DFT results

Q: What does PBEsol give for PbSnHfTiO<sub>6</sub> (F-43m, cubic) (external pressure of 3 GPa)?
A: The volume is 13 Å³ per atom.

Task: estimate the SevenNet-0 (machine-learned potential) result for PbCaTi<sub>2</sub>O<sub>6</sub> (I-42m, tetragonal).
Answer: minimum optical phonon frequency ω<sub>min</sub> at the Γ point (imaginary modes negative) -135.3 cm⁻¹

Q: What does PBE give for W<sub>4</sub>MoCAs<sub>4</sub> (P3m1, trigonal) (-2.25% (11-20) biaxial strain, out-of-plane dimension fixed)?
A: The DOS within ~0.2 eV of E<sub>F</sub> is 0.437 states/eV per atom, the strain energy is 27.51 meV per atom and the mean biaxial stress (tension positive) is -13.97 GPa.

Q: What does PET-OMAD-S (machine-learned potential) give for Te<sub>3</sub>MoO<sub>12</sub> (R-3, rhombohedral)?
A: The G<sub>H</sub> is 82.96 GPa, the Hill-averaged Young's modulus is 196.1 GPa, the C11 is 207.7 GPa, the C12 is 26.47 GPa, the C13 is 74.29 GPa and the C33 is 160.1 GPa.

Q: What does r2SCAN+D3(BJ) give for B<sub>2</sub>NP (Amm2, orthorhombic)?
A: The longest N–X distance (X = first-shell neighbor) is 1.588 Å.

Task: estimate the r2SCAN+SOC result for a sheet of W<sub>2</sub>Se<sub>3</sub>Te (+3.2% equibiaxial in-plane strain) (remark: doubtful).
Answer: electron affinity (EA) 4.0 eV

Q: What does rev-vdW-DF2 give for 1T-titanium(IV) selenide (P-3m1, trigonal) ((0001) plane strained biaxially by +0.8%)?
A: The a-axis lattice constant is 3.548 Å, the lattice constant c is 5.954 Å, the crystal density is 5.264 g/cc, the mean nearest-neighbour distance is 2.560 Å, the shortest Se–neighbor distance in the first coordination shell is 2.560 Å and the longest Se–X distance (X = first-shell neighbor) is 2.560 Å.
When unstrained TiSe2 (1T, P-3m1) is measured, a = 3.536, c = 6.021 Å (powder X-ray diffraction). When unstrained TiSe2 (hexagonal, P-3m1) is measured, the density is 5.26 g/cm³.

Q: What does r2SCAN give for Ru2FeSn (Fm-3m)?
A: The magnetic moment is 1.1 μB per atom.
Experiment gives it a saturation moment per atom of 0.825 μB (Heusler, 77 K, in a field of 7 kOe).

Task: estimate the PBEsol result for AuCu3-type ScIn3 (Pm-3m) (-1.5% biaxial strain in the (111) plane) (remark: doubtful).
Answer: average Fermi velocity 5.701 10⁵ m/s

Task: estimate the PBEsol result for Ca3AsCl3 (Pm-3m).
Answer: harmonic mean of the directional hole effective masses 0.378 m_0

Task: estimate the LDA result for InAlPBi (Pm).
Answer: bulk elastic modulus 56 GPa

Q: What does rev-vdW-DF2 give for TaNbTe<sub>4</sub> (P-6m2, hexagonal) ((0001) plane strained biaxially by -2%)?
A: The lattice strain perpendicular to the (0001) planes is 0.902 %.

Task: estimate the LDA result for spinel Mg<sub>2</sub>VO<sub>4</sub> (FM).
Answer: maximum site-projected spin moment 0.920 μB

Task: estimate the HSE06@PBE result for a sheet of MgSnS<sub>2</sub> (uniaxial strain ε<sub>xx</sub> = +4%, x ∥ shortest lattice vector).
Answer: calculated energy band gap 2.1 eV

Task: estimate the PBEsol result for Mg<sub>2</sub>SnGeN<sub>4</sub> (Pc, monoclinic) ([001] axis strained uniaxially by -1%).
Answer: harmonic mean of the directional hole effective masses 0.503 m_0, strain energy 0.762 meV per atom and uniaxial normal stress (compression negative) -1.801 GPa

Task: estimate the PBE result for CaPbTe<sub>2</sub> (P4/mmm, tetragonal) (remark: without LO-TO splitting).
Answer: maximum zone-center phonon frequency (no LO-TO splitting) 142 cm⁻¹

Q: What does PBEsol give for TiC (P-6m2)?
A: The calculated energy band gap is 0.0 eV.

Task: estimate the PET-OMat-S (machine-learned potential) result for hcp Co (P63/mmc) (+0.8% biaxial strain in the (0001) plane).
Answer: volume 11 Å³ per atom
Experimentally, unstrained Co (P63/mmc) has a volume of 11.07 Å³/atom (diffraction).

Q: What does PBEsol give for MnFeGe4 (I422) (-2% biaxial strain in the (100) plane)?
A: The magnetic moment is 0.4 μB per atom.

Task: estimate the MS2 result for wurtzite SiGe (P6<sub>3</sub>mc, hexagonal) (remark: doubtful: it includes the strain energy of another functional's geometry).
Answer: ΔH<sub>f</sub> 0.1 eV atom⁻¹

Q: What does PBEsol give for simple cubic elemental antimony (external pressure of 0.5 GPa)?
A: The volume is 29 Å³ per atom.
Experiment gives Sb (Pm-3m) at ambient pressure a volume of 31.55 Å³/atom (diffraction).

Q: What does PBEsol give for LaRu<sub>3</sub>Pb<sub>2</sub> (P6/mmm, hexagonal) (external pressure of 1.5 GPa)?
A: The DOS within ~0.2 eV of E<sub>F</sub> is 1.130 states/eV per atom, the spin polarization P close to the Fermi level is -12.61 % and the maximum site-projected spin moment is 0.201 μB.

Task: estimate the PBE+D3(BJ) result for TaSn<sub>2</sub>S<sub>6</sub> (P-3m1, trigonal).
Answer: volume 21 Å³ per atom

Q: What does GFN1-xTB (tight binding) give for In<sub>3</sub>P<sub>2</sub>As (Cm, monoclinic) (39% unlike-species pairs, Cm ordering)?
A: The volume is 27 Å³ per atom.